At the DFT (PBE) level, NaLiClI (space group R3m) shows a unit cell dimension a of 4.157 Å, a c lattice constant of 20.43 Å, a D_calc of 3.132 g/cm3, a mean nearest-neighbour distance of 2.854 Å and a mean separation ⟨d⟩ between sodium and its 6 closest neighbors of 3.028 Å.

According to PBEsol+D3, an isolated sheet of CdCl2 (parallel-stacked bilayer, Cl on top of Cd) has a CBM depth below vacuum of 4.39 eV.

According to DFT (PBEsol), TiRuRhCo (space group Pmmm) has a calculated bandgap energy of 0.00 eV.

According to MACE-MPA-0 (machine-learned potential), ordered Ge0.5Si0.5O2 (space group I4_1md) has an average volume per atom of 8.9 Å³/atom.

At the DFT (PBEsol) level, Li2SrTaNbO7 (space group I4mm) (superlattice with 1/1 periodicity) shows an electron effective mass of 0.42 m_e.

At the DFT (PBEsol) level, Cs2HgPbF6 (space group P4/mmm) (superlattice with 2/2 periodicity) shows a calculated bandgap energy of 0.00 eV.

At the DFT (PBE) level, SbTaC2 (space group P6_3mc) shows a calculated bandgap energy of 0.00 eV.

According to GLLB-SC, a sheet of InGaSSe has a calculated lowest direct bandgap of 2.419 eV.

At the DFT (LDA) level, BaPbSn2O6 (space group P4/mmm) shows a calculated bandgap energy of 0.93 eV.

According to SevenNet-l3i5+D3(BJ) (machine-learned potential), an isolated sheet of Bi2Te3 (untwisted bilayer, Te over a subsurface Te site of the other layer) has an adhesion energy between the two layers of 0.449 J/m².

According to PET-OMat-S+D3(BJ) (machine-learned potential), InBr (space group Cmcm) has an average volume per atom of 31.4 Å³/atom. As measured, it has a volume of 32.67 Å³/atom (diffraction).

According to DFT (PBE), ScTaO4 (space group Cmmm) has a calculated bandgap energy of 2.54 eV.

At the DFT (PBEsol) level, CuAu-ordered Al0.5Ga0.5N (superlattice with 1/1 periodicity) shows an electron effective mass of 0.25 m_e.

According to PBE+D3(BJ), an isolated sheet of VPO3 (remark: doubtful: a missing or small moment may come from starting with too little spin, or none) has a CBM depth below vacuum of 4.85 eV.

According to DFT (PBE), AlBNP (space group P3m1) has an average volume per atom of 11.6 Å³/atom.

At the DFT (PBEsol) level, Ba2TaSnO6 (space group P4/mmm) (superlattice with 1/1 periodicity) shows a bulk modulus K of 135 GPa.

At the hybrid DFT (HSE06) level, an isolated sheet of InTe (parallel bilayer, Te-on-Te stacking) shows a calculated lowest direct bandgap of 1.927 eV.

According to DFT (PBE), ScInGaN3 (space group Cm) has a mean separation ⟨d⟩ between gallium and its 4 closest neighbors of 1.981 Å.

According to HSE06@PBE, an isolated sheet of Bi2SeTe2 (parallel-stacked bilayer, Te on top of Se) has a calculated bandgap energy of 1.00 eV.

At the DFT (r2SCAN) level, MgTlH3 (space group Pm-3m) shows a calculated bandgap energy of 1.30 eV.

At the DFT (PBE) level, an isolated sheet of PtSSe (parallel-stacked bilayer, Se on top of Pt) (remark: doubtful) shows a CBM depth below vacuum of 5.34 eV.

According to r2SCAN+rVV10, Ir2Cu3Ni3 (space group P2/c) (superlattice with 2/2 periodicity) (remark: doubtful: it includes the strain energy of another functional's geometry) has an E_form of 0.11 eV atom⁻¹.

According to DFT (PBE), LiAgTa2O6 (space group R32) (superlattice with 1/1 periodicity) has a calculated bandgap energy of 2.06 eV.

At the DFT (r2SCAN) level, CuRuRhNiAl4 (space group Pmm2) (superlattice with 1/1 periodicity) shows a D_calc of 7.028 g/cm3, a mean nearest-neighbour distance of 2.530 Å, a unit cell dimension a of 2.990 Å, a cell length b of 4.140 Å, a c lattice constant of 8.285 Å and a mean separation ⟨d⟩ between ruthenium and its 8 closest neighbors of 2.547 Å.